Experiment gives Mg2Si (Fm-3m) a formation enthalpy of -67 kJ/mol. PET-OMAD-S (machine-learned potential) gives cubic Mg2Si (magnesium silicide) (Fm-3m, cubic) an enthalpy of formation of -0.2 eV per atom.

hybrid DFT (HSE06) gives orthorhombic SnPb4S2Se3 (Imm2, orthorhombic) an enthalpy of formation of -0.5 eV per atom.